Calculated properties

When Mg2TiGeO6 (R3) is calculated with mBJ, the calculated minimum direct band gap is 4.435 eV.
When Ga₃P₂As (P3m1) is calculated with GW (G0W0 from PBE), the calculated minimum direct band gap is 1.834 eV.
We ran HSE06@PBE on Cs3BrI2 (C2/m) (+3% biaxial strain in the (010) plane) and found that its calculated minimum direct band gap is 4.758 eV.
Measurements on BaS (Fm-3m) find a smallest direct gap of 3.94 eV (NaCl structure, 2 K, at X). When rock-salt barium sulfide (Fm3̄m) is calculated with GW (G0W0 from LDA), the calculated minimum direct band gap is 3.623 eV.
We ran PBE on ordered W₀.₇₅Mo₀.₂₅Se₂ (Pmm2) (+3.6% uniaxial strain along [010], other dimensions held) and found that its calculated minimum direct band gap is 1.235 eV.
When Th₂N₂Se (I4/mmm) (on the lattice of Th2N2Te) is calculated with mBJ, the calculated minimum direct band gap is 2.745 eV.
When B2NP (P3m1) is calculated with r2SCAN, the calculated minimum direct band gap is 1.161 eV.
When TiZrBa₂O₆ (I4mm) (on the lattice of Pb2ZrTiO6) is calculated with LDA, the calculated minimum direct band gap is 2.301 eV.
When Ga₃Se₂S (Cm) is calculated with PBE+D3(BJ), the calculated minimum direct band gap is 1.039 eV.
In experiments on SiO2 (P42/mnm), the optical gap is 8.75 eV (single crystal, 290 K, optical absorption threshold). We ran PBE+D3 on SiO2 (P6222) and found that its calculated minimum direct band gap is 5.743 eV.
In experiments on unstrained GaN (wurtzite, P63mc), the band gap is 3.4 eV (optical). We ran GW (G0W0 from PBE) on gallium nitride (+2% uniaxial strain along [0001], other dimensions held) and found that its calculated minimum direct band gap is 2.866 eV.
We ran PBEsol on SnMgO₂ (Imma) and found that its calculated minimum direct band gap is 1.850 eV.
When BaCaH4 (Pmn21) is calculated with HSE06@PBE, the calculated minimum direct band gap is 4.210 eV.
When GeSi3 (P3m1) (at 1 GPa) is calculated with GW (G0W0 from LDA), the calculated minimum direct band gap is 1.179 eV.
We ran HSE06@PBE on TaAg₂SbO₆ (R3̄) (+1.8% shear strain between [1-100] and [0001]) and found that its calculated minimum direct band gap is 3.438 eV.
When Ge2Y2Te5 (P-3m1) is calculated with HSE06, the calculated minimum direct band gap is 1.324 eV.